DFT results

At the DFT (PBE) level, fluorite-type LaH2 (uniaxial [001] strain of +0.75%) (remark: without LO-TO splitting) shows a highest Γ-point phonon frequency of 936 1/cm.
In the lab, unstrained FeS2 (Pnnm) shows a highest zone-centre phonon of 455 cm⁻¹ (Raman scattering). According to PET-OMAD-S (machine-learned potential), orthorhombic FeS2 (ε_biax = +1% in the (001) plane) (remark: without LO-TO splitting) has a highest Γ-point phonon frequency of 449 1/cm.
At the DFT (PBEsol) level, rhombohedral Be2LiBO3F2 in R32 (remark: without LO-TO splitting) shows a highest Γ-point phonon frequency of 1297 1/cm.
According to DFT (PBEsol), orthorhombic CuAuO in Cmme (remark: without LO-TO splitting) has a highest Γ-point phonon frequency of 673 1/cm.
According to DFT (LDA), MgZnO2 in P-4m2 (-3% biaxial strain in the (001) plane) (remark: without LO-TO splitting) has a highest Γ-point phonon frequency of 573 1/cm.
According to DFT (PBEsol), tetragonal Al2CuNi in P4/mmm (uniaxial [001] strain of +3%) (remark: without LO-TO splitting) has a highest Γ-point phonon frequency of 336 1/cm.
At the DFT (PBEsol) level, rhombohedral ZnHgSSe in R3m (remark: without LO-TO splitting) shows a highest Γ-point phonon frequency of 294 1/cm.
At the DFT (PBE) level, NaLuO2 in I41/amd (+2.25% biaxial strain in the (001) plane, other dimensions held) (remark: without LO-TO splitting) shows a highest Γ-point phonon frequency of 433 1/cm.
At the PET-MAD-S 1.6 (machine-learned potential) level, rhombohedral ZnCd3SeTe3 in R3m (remark: without LO-TO splitting) shows a highest Γ-point phonon frequency of 212 1/cm.
At the DFT (PBEsol) level, Si2GeO6 in C2 (remark: without LO-TO splitting) shows a highest Γ-point phonon frequency of 1098 1/cm.
At the DFT (PBEsol) level, monoclinic GeSiN2O in P2_1 (ε_biax = +0.75% in the (010) plane) (remark: without LO-TO splitting) shows a highest Γ-point phonon frequency of 981 1/cm.
According to GFN1-xTB (tight binding), Sn3SiGe4 in P3m1 (-0.5% biaxial strain in the (11-20) plane) (remark: without LO-TO splitting) has a highest Γ-point phonon frequency of 290 1/cm.
According to DFT (r2SCAN), HfAu2 in I4/mmm (at 4 GPa) (remark: without LO-TO splitting) has a highest Γ-point phonon frequency of 152 1/cm.
As measured, unstrained MgS (Fm-3m) has a highest zone-centre phonon of 240 cm⁻¹ (infrared spectroscopy). According to DFT (r2SCAN), rock-salt MgS (shear strain of +5.4% between the [001] and [110] directions) (remark: without LO-TO splitting) has a highest Γ-point phonon frequency of 237 1/cm.
Experiment gives unstrained WSe2 (P63/mmc) a highest zone-centre phonon of 310 cm⁻¹ (resonant Raman scattering). At the DFT (LDA) level, 2H-WSe2 (ε_biax = +3% in the (0001) plane) (remark: without LO-TO splitting) shows a highest Γ-point phonon frequency of 301 1/cm.
According to SevenNet-l3i5 (machine-learned potential), tetragonal Nb2CaBaO6 in P4/mmm (remark: without LO-TO splitting) has a highest Γ-point phonon frequency of 623 1/cm.